Q: What does PBEsol give for sodium silver aluminum oxide (NaAg2Al3O6) (C2/m, No. 12)?
A: The conduction-band effective mass is 0.33 m_0.

Q: What does revTPSS give for NiCo2S4 (I41/amd)?
A: The DOS within ~0.4 eV of E_F is 0.501 states/eV per atom.

Task: estimate the HSE06@PBE result for a free-standing 2D crystal of 2H β-gallium selenide (1 layer).
Answer: ionisation energy 6.31 eV
As measured, GaSe (P-6m2) has an ionisation energy of 5.4 eV (ultraviolet photoemission in ultrahigh vacuum).

Q: What does r2SCAN+SOC give for a (101)-oriented surface of Zr2Rh intermetallic (I4/mcm, No. 140) (8.4 Å film) (remark: doubtful: it includes the strain energy of another functional's geometry)?
A: The specific surface energy is 1.83 J/m².

Task: estimate the LDA result for HfPtS2Te2 (Pm, No. 6).
Answer: DOS within ~0.2 eV of E_F 0.199 states/eV per atom

Task: estimate the PBEsol result for the (010) surface of Y2ScGaN4 (Cm) (4.9 Å film).
Answer: specific surface energy 2.41 J/m²

Q: What does r2SCAN give for a free-standing 2D crystal of lead tin oxide (PbSnO2) (P4mm, No. 99) (1 layer) (remark: doubtful)?
A: The ionisation energy is 5.98 eV.

Task: estimate the optB88-vdW result for lithium hafnium nitride (Li2HfN2) (P-3m1, No. 164).
Answer: calculated min. direct gap 2.692 eV

Q: What does HSE06 give for a (100)-oriented surface of osmium diantimonide (Pnnm, No. 58) (8.9 Å film)?
A: The calculated electronic band gap is 0.00 eV.
As measured, bulk OsSb2 (Pnnm) has a band gap of 0.2 eV.

Task: estimate the PBE result for Sn substituting for Zn (site 2 of 3) in ordered Mg0.25Zn0.75O (Cm, No. 8) (1 in 12).
Answer: a 12.17 Å, unit-cell parameter b 3.310 Å, c-axis lattice parameter 5.713 Å, average distance from the dopant site to its 4 nearest neighbors 2.215 Å and per-atom volume change ΔV/V_0 3.184 %

Q: What does PBE give for neutral Se on the Cd site in CdZn3SeSTe2 (Cm, No. 8) (32-atom cell)?
A: The calculated maximum gap around the Fermi energy is 0.821 eV and the calculated HOMO-LUMO gap is 0.821 eV.

Task: estimate the PBE result for a (10-10)-oriented surface of NiFe intermetallic (R-3m, No. 166) (5.0 Å film).
Answer: vacuum work function 4.17 eV

Task: estimate the PBEsol result for the (110) surface of 3C-SiC (F-43m) (4.6 Å film, hydrogen-capped).
Answer: electron affinity χ 2.51 eV

Q: What does PBE give for Hf2Zr2Nb2C3N3 (Pm, No. 6)?
A: The DOS within ~0.4 eV of E_F is 0.267 states/eV per atom.

Q: What does PBE give for S substituting for P in InBNP (R3m, No. 160) (14.3% S)?
A: The calculated HOMO-LUMO gap is 0.000 eV.

Task: estimate the LDA result for a sheet of BiSbSe3 (R3m) (1 layer) (remark: doubtful).
Answer: electron affinity χ 5.20 eV

Task: estimate the r2SCAN result for the (010) surface of Sn2PbSi (P21/m) (4.4 Å film).
Answer: mean NN distance 2.773 Å, geometric slab thickness excluding atomic radii 2.726 Å and minimum nearest-neighbour distance 2.654 Å

Q: What does PBE give for niobium vanadium nitride (Nb5VN3) (Cm, No. 8)?
A: The formation energy from the elements is -0.93 eV atom⁻¹.

Q: What does r2SCAN give for a neutral vacancy on the O sublattice (next to 2 Cu) in distrontium cuprate (Immm, No. 71) (30-atom cell, from the pure elements) (remark: doubtful: it includes the strain energy of another functional's geometry)?
A: The E_f is 2.82 eV.

Q: What does TPSS give for a (001)-oriented surface of sodium antimonite (C2/c, No. 15) (10.9 Å film)?
A: The calculated electronic band gap is 1.79 eV.

Task: estimate the HSE03 result for a neutral Si vacancy in LiSi2N3 (Cmc21) (36-atom cell).
Answer: calculated maximum gap around the Fermi energy 4.088 eV, calculated HOMO-LUMO gap 0.755 eV, total spin moment per cell 4 μ_B and largest local spin magnetic moment μ_spin 1.099 μ_B
In the lab, undoped LiSi2N3 (Cmc21) shows a band gap of 6.4 eV (powder).

Q: What does PBEsol give for ordered Ge0.7Sn0.1Si0.2 (Imm2, No. 44) (remark: doubtful: the gap is so narrow that the bands may be crossed or inverted)?
A: The calculated electronic band gap is 0.14 eV.

Task: estimate the HSE06@PBE result for a free-standing 2D crystal of BiSbSeTe2 (R3m, No. 160) (2 layers) (remark: doubtful).
Answer: ionisation energy 4.90 eV

Task: estimate the MACE-MPA-0 (machine-learned potential) result for Cd substituting for Li in ilmenite-type lithium niobate (1 in 8).
Answer: energy of substitution 2.43 eV